DFT results

Within B3LYP, GaAlN2 (P3m1) is found to have a high-frequency relative permittivity of 4.58, a lowest zone-center optical phonon frequency of 197 1/cm and a wavenumber of the highest vibrational mode at the Brillouin zone center with TO–LO splitting of 833 1/cm. Experiment gives Al0.5Ga0.5N (alloy, P63mc) an electronic permittivity of 4.4 (film, in the basal plane, infrared ellipsometry).
Within DD-RSH-CAM with spin-orbit coupling, tetragonal silver copper aluminum telluride (AgCuAl2Te4) (I-4, no. 82) is found to have a calculated smallest vertical gap relative to the band gap E_g, both from DD-RSH-CAM of 0.00 eV.
hexagonal tin tantalum molybdenum sulfide (SnTa2MoS6) (P6_322, no. 182) was studied in GGA-PBEsol, where its net spin moment equals 0.00 μB per atom.
monoclinic strontium vanadium oxide (SrV2O4) (P2_1/c, no. 14) was studied in r²SCAN, where its ρ_calc equals 5.36 g cm⁻³ and its E_coh equals 6.01 eV atom⁻¹.